Computed values

Ta3Ti2W3 (Immm), -0.8% uniaxial strain along [001]
functional: DFT-PBEsol
volume per atom: 16.4 Å³/atom

Co6W7 (R-3m, #166), +1.2% biaxial strain in the (10-10) plane
functional: PET-OMAD-S (machine-learned potential)
volume per atom: 13.1 Å³/atom

As4HfNi8Zr (Cmmm, #65)
functional: MACE-MPA-0 (machine-learned potential)
volume per atom: 13.5 Å³/atom

Au2Nb3Ti3 (R32, #155)
functional: PET-OMat-S (machine-learned potential)
volume per atom: 17.3 Å³/atom

CoNi4Pd3 (I4/mmm, #139)
functional: EAM (force field)
volume per atom: 12.6 Å³/atom

AuFrKNaTe2 (P3m1, #156)
functional: BEEF-vdW
volume per atom: 38.9 Å³/atom

Ta5V2 (I4/mmm, #139)
functional: DFT (r2SCAN)
volume per atom: 16.8 Å³/atom

WGe2 (I4/mmm), -1.2% biaxial strain in the (110) plane
functional: hybrid DFT (HSE06)
volume per atom: 14.6 Å³/atom

CHf2N4Ti3 (I4mm, #107), -3% biaxial strain in the (110) plane
functional: CHGNet 0.3.0 (machine-learned potential)
volume per atom: 10.3 Å³/atom

Mg5MnPt6 (Immm, #71)
functional: DFT (r2SCAN)
remark: not the ground state
volume per atom: 15.4 Å³/atom

Ag3Ni2Y3 (P-62m, #189)
functional: PET-OMAD-S (machine-learned potential)
volume per atom: 19.6 Å³/atom

O6VW2 (P4_2/mnm, #136)
functional: DFT (r2SCAN)
volume per atom: 10.8 Å³/atom

Sc6Sn2S (P-3m1)
functional: DFT-PBEsol
volume per atom: 21.2 Å³/atom

MgPdPt4Sb (P4/mmm, #123), -0.75% biaxial strain in the (001) plane
functional: DFT (r2SCAN)
volume per atom: 16.8 Å³/atom

HfSiTi (P4/nmm, #129)
functional: hybrid DFT (HSE06)
volume per atom: 17.7 Å³/atom

RuTi3Zn2 (I4/mmm, #139), I4/mmm order with 56% unlike pairs
functional: DFT (r2SCAN)
volume per atom: 15.0 Å³/atom

CGaV2 MAX phase, +2.4% biaxial strain in the (10-10) plane
functional: DFT-PBEsol
volume per atom: 12.0 Å³/atom

Ni3S4Sn (P-43m, #215)
functional: vdW-DF-C09
volume per atom: 16.5 Å³/atom

Ti5Co3 (P4/mmm), at 12 GPa
functional: DFT (r2SCAN)
volume per atom: 13.2 Å³/atom

Co2ILiO6 (R3, #146), +1.5% biaxial strain in the (10-10) plane
functional: CHGNet 0.3.0 (machine-learned potential)
remark: doubtful: the cells may differ in a second way, such as a distortion that only some of them made, so their differences needn't come from the stated change
volume per atom: 10.8 Å³/atom

AgAl3Pr (I4mm, #107)
functional: PET-OMat-S (machine-learned potential)
volume per atom: 20.8 Å³/atom

Bi2Eu2OYb2 (I4/mmm, #139)
functional: DFT-PBEsol
volume per atom: 25.6 Å³/atom

AgBa6Mg (I4/mmm, #139)
functional: PET-OMat-S (machine-learned potential)
volume per atom: 51.4 Å³/atom

CuAu-ordered Ga2PAs (P-4m2), -1% biaxial strain in the (001) plane
functional: WC
volume per atom: 21.5 Å³/atom

Ge2NiPtTi2 (R3m, #160)
functional: DFT-PBEsol
volume per atom: 16.0 Å³/atom

Au2GaPtSc4 (R-3m, #166)
functional: PET-OMat-S (machine-learned potential)
volume per atom: 19.2 Å³/atom

V5Ge3 (P63/mcm), -1.5% biaxial strain in the (0001) plane
functional: DFT (r2SCAN)
remark: doubtful
volume per atom: 13.8 Å³/atom
experiment: unstrained V5Ge3 (P63/mcm): volume 14.23 Å³/atom (diffraction)

NbMo3Se5Te3 (P3m1)
functional: rVV10
volume per atom: 23.6 Å³/atom

SiNH6F (R3m), at 0.5 GPa
functional: r2SCAN+D3(BJ)
volume per atom: 9.4 Å³/atom

Ga6Al2Se5S3 (P3m1)
functional: PET-MAD-S 1.6+D3(BJ) (machine-learned potential)
volume per atom: 23.3 Å³/atom

Co3Ni (P63/mmc), at 8 GPa
functional: EAM (force field)
volume per atom: 10.6 Å³/atom

GaIn5P4Sb2 (Cm, #8)
functional: PET-OMat-S (machine-learned potential)
volume per atom: 28.5 Å³/atom